DFT results

Compound  Space group  Theory  Shear modulus [GPa]  Young's modulus [GPa]  measured
ZrHf2GeO8  I-42m, No. 121  r2SCAN  45  126  -
cubic AlPrO3  -  r2SCAN  154  374  -
HfHgO3  R-3c, No. 167  r2SCAN  77  204  -
CsSrPSeS3  Pnma  r2SCAN+rVV10  11.9  30.9  -
Zr2NaN3  C2/m, No. 12  r2SCAN  132  316  -
rocksalt SnTe  Fm-3m, No. 225  r2SCAN+rVV10  32  78  shear modulus 20.8 GPa (isotropic average of measured elastic constants), Young's modulus 51.2 GPa (ultrasonic pulse echo)
YPd  Pm-3m  r2SCAN  33  90  -
MoGaB  I41/amd  r2SCAN  129.7  327  -
Ba2CaB2O6  C2/m, No. 12  r2SCAN  38  99  -
LuSF  Pnma, No. 62  r2SCAN  58.2  145  -
Yb2GaGe2  P4/mbm  r2SCAN  42  104  -
B3 BeTe  -  r2SCAN  43  103  -